Calculated properties

| Compound | Symmetry | System | Theory | Remark | Result | experimental value |
|---|---|---|---|---|---|---|
| MgZnGa2Al2O8 | Imm2 | -1.5% biaxial strain in the (001) plane, other dimensions held | mTASK | - | median energy of the optical transitions 14.79 eV | - |
| CsCl-type FeSi | - | -1% uniaxial deformation along [001] | r2SCAN | - | density 6.915 g/cm³; mean distance to the nearest neighbour 2.357 Å; shortest distance from Si to its first shell of neighbours 2.357 Å; longest distance from Si to its first shell of neighbours 2.357 Å; mean transverse strain 0.222 % | unstrained FeSi (cubic, P213): density 6.1 g/cm³ (298 K) |
| VNi | Pm$\bar{3}$m, no. 221 | - | PET-OMat-S (machine-learned potential) | - | formation energy 0.01 eV/atom | - |
| Ni$_6$AlS$_2$ | I4mm, no. 107 | - | r2SCAN | - | density of states within about 0.2 eV of the Fermi level 0.567 states/eV per atom | - |
| CrSnO$_2$ | P6$_3$/mmc, no. 194 | parallel magnetic moments | MS0 | - | net magnetic moment 0.75 μB/atom | - |
| delafossite LaCuO$_2$ | R$\bar{3}$m, no. 166 | biaxial ε$_∥$ = -0.8%, (10$\bar{1}$0) plane | HSE06 | - | mean electron effective mass 0.67 m_e | - |
| UGa | Cmmm, no. 65 | starting from the Cmcm structure | MACE-MPA-0 (machine-learned potential) | - | volume 19.9 Å³/atom | UGa (Cmcm): volume 21.03 Å³/atom (diffraction) |
| MnPtCu2 | P4/mmm | at 7.5 GPa | LDA | - | net magnetic moment 1.09 μB/atom | - |
| C$_2$I$_4$O$_2$Pt$_2$ | C2/c, no. 15 | biaxial ε$_∥$ = -2.25%, (001) plane | HSE06+D3(BJ) | - | theoretical band gap 2.53 eV | - |
| ordered Zr$_{0.5}$Ti$_{0.5}$Pt$_5$ | C2/m, no. 12 | - | AM05 | doubtful: it includes the strain energy of another functional's geometry | formation energy -0.65 eV/atom | - |
| Ag$_8$Sn$_3$ | C2/m, no. 12 | - | HSE06 | - | volume 19.4 Å³/atom | - |
| B2S2O9 | C2 | at 1.5 GPa | r2SCAN+D3(BJ) | - | mean electron effective mass 0.64 m_e | - |
| LaScAl$_2$O$_6$ | Imm2, no. 44 | biaxial ε$_∥$ = +1.6%, (001) plane | vdW-DF | - | hole mass (harmonic mean over directions) 1.242 m_e | - |
| BaMgF$_4$ | Cmcm, no. 63 | +3% uniaxial deformation along [010] | r2SCAN | doubtful: two programs disagree under PBEsol | hole mass (harmonic mean over directions) 7.354 m_e | - |
| Co6Al5Si | Cmmm | - | BLYP | doubtful: it includes the strain energy of another functional's geometry | formation energy -0.51 eV/atom | - |
| TaCo$_2$ | Fd$\bar{3}$m, no. 227 | -1.5% uniaxial deformation along [111] | r2SCAN | - | theoretical band gap 0.00 eV | - |